First-principles data

According to DFT-HSE06, SrEr2S4 (Pnma) has a Young's modulus calculated with HSE06 of 91 GPa, a modulus of rigidity of 35.7 GPa, a bulk modulus calculated with the HSE06 hybrid functional of 66 GPa and a polycrystalline Poisson's ratio of 0.270.
At the DFT-HSE06 level, K2MnSn3O8 (R3m) shows a Young's modulus calculated with HSE06 of 67 GPa, a modulus of rigidity of 25 GPa, a modulus of volume elasticity of 70 GPa and a longitudinal sound velocity v_L of 4.789 km s⁻¹.
At the DFT-HSE06 level, BaLa2Y2O7 (Cmc2_1) shows a Young's modulus calculated with HSE06 of 143 GPa, a HSE06 shear modulus G of 55 GPa and a modulus of volume elasticity of 122.8 GPa.
According to DFT-HSE06, orthorhombic distrontium silicide (Pnma) has a Young's modulus calculated with HSE06 of 47 GPa, a modulus of rigidity of 18.7 GPa, a bulk modulus calculated with the HSE06 hybrid functional of 30 GPa and a polycrystalline Poisson's ratio of 0.245.
According to DFT-HSE06, LiCaBi (Pnma) has a Young's modulus calculated with HSE06 of 61 GPa, a modulus of rigidity of 25.3 GPa, a bulk modulus calculated with the HSE06 hybrid functional of 34 GPa and a polycrystalline Poisson's ratio of 0.199.
At the DFT-HSE06 level, CoAs2O6 (P-31m) shows a Young's modulus calculated with HSE06 of 218 GPa, a HSE06 shear modulus G of 85 GPa, a bulk modulus calculated with the HSE06 hybrid functional of 167 GPa and a specific modulus of 38.5 GPa cm³/g.
At the DFT-HSE06 level, La4Ti3O12 (R-3) shows a Young's modulus calculated with HSE06 of 204 GPa, a HSE06 shear modulus G of 79 GPa and a modulus of volume elasticity of 164.2 GPa.
According to DFT-HSE06, NaTe (Pbcn) has a Young's modulus calculated with HSE06 of 29 GPa, a modulus of rigidity of 11.4 GPa, a bulk modulus calculated with the HSE06 hybrid functional of 22 GPa and a polycrystalline Poisson's ratio of 0.279.
In experiments on Y2Si2O7 (C2/m), the shear modulus is 65 GPa. In experiments on Y2Si2O7 (beta (type C), C2/m), the Young's modulus is 188 GPa (ceramic, 300 K, nanoindentation). In experiments on Y2Si2O7 (γ, P21/c), the bulk modulus is 112 GPa (ceramic). At the DFT-HSE06 level, y-YPS shows a Young's modulus calculated with HSE06 of 161 GPa, a modulus of rigidity of 63.5 GPa and a modulus of volume elasticity of 114 GPa.
At the DFT-HSE06 level, KLaO2 (R-3m) shows a Young's modulus calculated with HSE06 of 99 GPa, a modulus of rigidity of 39 GPa, a modulus of volume elasticity of 71 GPa and a Θ_D of 360 K.
According to DFT-HSE06, Ca6VO8 (Fm-3m) has a Young's modulus calculated with HSE06 of 188 GPa, a modulus of rigidity of 76.4 GPa, a modulus of volume elasticity of 115 GPa, a modulus of rigidity for the most compliant shear plane and direction of 75.0 GPa and a Pugh's ratio B/G of 1.50.
At the DFT-HSE06 level, Sr2SnS5 (P21212) shows a Young's modulus calculated with HSE06 of 65 GPa, a modulus of rigidity of 25.8 GPa, a bulk modulus calculated with the HSE06 hybrid functional of 44 GPa and a polycrystalline Poisson's ratio of 0.257.
According to DFT-HSE06, palmierite-type Ba3Nb2O8 (R-3m) has a Young's modulus calculated with HSE06 of 66 GPa, a modulus of rigidity of 25 GPa, a modulus of volume elasticity of 70.7 GPa and a modulus of rigidity for the most compliant shear plane and direction of 17.6 GPa.
At the DFT-HSE06 level, MnSc2O4 (Fd-3m) shows a Young's modulus calculated with HSE06 of 187 GPa, a HSE06 shear modulus G of 72 GPa and a modulus of volume elasticity of 157.7 GPa.
At the DFT-HSE06 level, silver diphosphide (P2_1/c) shows a Young's modulus calculated with HSE06 of 81 GPa, a modulus of rigidity of 31 GPa, a modulus of volume elasticity of 67 GPa, a modulus of rigidity for the most compliant shear plane and direction of 13.5 GPa and a ratio of minimum linear compressibility to volume compressibility of 22.5 %.
At the DFT-HSE06 level, Ti4O7 (P-1) shows a Young's modulus calculated with HSE06 of 215 GPa, a HSE06 shear modulus G of 82 GPa and a modulus of volume elasticity of 189.1 GPa.
Experimentally, TiO2 (Pnma) has a bulk modulus of 309 GPa (quasi-hydrostatic compression in a laser-heated diamond anvil cell). Experimentally, TiO2 (rutile, P42/mnm) has a shear modulus of 108.1 GPa. Experimentally, TiO2 (tetragonal) has a Young's modulus of 287 GPa (293 K, polycrystal average from single-crystal data). According to DFT-HSE06, ramsdellite titanium(IV) oxide (Pnma) has a Young's modulus calculated with HSE06 of 158 GPa, a modulus of rigidity of 63.2 GPa, a bulk modulus calculated with the HSE06 hybrid functional of 106 GPa and a polycrystalline Poisson's ratio of 0.251.
At the DFT-HSE06 level, Sr2Sn (Pnma) shows a Young's modulus calculated with HSE06 of 40 GPa, a modulus of rigidity of 15.8 GPa, a bulk modulus calculated with the HSE06 hybrid functional of 26 GPa and a polycrystalline Poisson's ratio of 0.248.
Experimentally, CaTiO3 (Pnma) has a shear modulus of 104 GPa (perovskite, isotropic aggregate) and a bulk modulus of 167.1 GPa (polycrystal, pulse-echo ultrasonics). According to DFT-HSE06, orthorhombic CaTiO3 (Pnma) has a Young's modulus calculated with HSE06 of 290 GPa, a modulus of rigidity of 116 GPa, a bulk modulus calculated with the HSE06 hybrid functional of 194 GPa and a polycrystalline Poisson's ratio of 0.251.
According to DFT-HSE06, silver orthothioantimonite (P2_1/c) has a Young's modulus calculated with HSE06 of 24 GPa, a modulus of rigidity of 10 GPa, a modulus of volume elasticity of 19 GPa, a modulus of rigidity for the most compliant shear plane and direction of 6.6 GPa and a ratio of minimum linear compressibility to volume compressibility of 27.7 %.
At the DFT-HSE06 level, Ca2BiMnO6 (Cmc21) shows a Young's modulus calculated with HSE06 of 76 GPa, a modulus of rigidity of 29 GPa, a modulus of volume elasticity of 62 GPa, a modulus of rigidity for the most compliant shear plane and direction of 9.9 GPa and an A^U of 2.428.
At the DFT-HSE06 level, Mn2FeTaO6 (R3) shows a Young's modulus calculated with HSE06 of 189 GPa, a modulus of rigidity of 71.5 GPa and a bulk modulus calculated with the HSE06 hybrid functional of 176 GPa.
According to DFT-HSE06, Y2VO5 (C2/c) has a Young's modulus calculated with HSE06 of 128 GPa, a modulus of rigidity of 50.7 GPa, a modulus of volume elasticity of 90 GPa and a modulus of rigidity for the most compliant shear plane and direction of 27.2 GPa.